Calculations on trigonal Rb2GeF6 with RPBE yield a computed minimum direct band gap of 5.695 eV.
With GGA-PBE, we obtain for Cs2NaBiI6 [P4/mmm] (P4/mmm order with 67% unlike pairs) a mean atomic volume of 49.7 A^3/atom.
With GGA-PBEsol, we obtain for SnVGe2 [Pmm2] (same cell size and shape as SnSiGe2) a ⟨v_F⟩ of 2.144 10⁵ m/s.
With GGA-PBE, we obtain for In3NPAs [Imm2] (shear strain of +6.75% between the [010] and [001] directions) an energy difference ΔE with respect to the unstrained lattice of 12.60 meV atom⁻¹ and a shear stress τ of 2.531 GPa.
Calculations on NaLaRu2O6 [I-42m] (under biaxial strain of -1.6% in the (001) plane) with GGA-PBE yield an a-axis length of 5.385 Å, a lattice parameter c of 8.076 Å, a ρ_calc of 6.524 g/cm^3, an average distance from each atom to its closest neighbor of 2.076 Å, a shortest O–neighbor distance in the first coordination shell of 1.966 Å and a longest center-to-vertex distance in the O coordination polyhedron of 2.019 Å.
Calculations on CsNiCl3-type CsCdBr3 with PBE+D3(BJ) yield a computed band gap E_g of 2.89 eV. When CsCdBr3 (P63/mmc) is measured, the optical gap is 4.1 eV (experimental value quoted from earlier work).
Calculations on NbZrTa2Si8 [Amm2] with GGA-PBEsol yield a mean atomic volume of 15.1 A^3/atom.
With SCAN, we obtain for TiTaO4 [Pmn21] (same cell size and shape as TiVO4) a magnetic moment per atom of 0.08 Bohr magnetons per atom.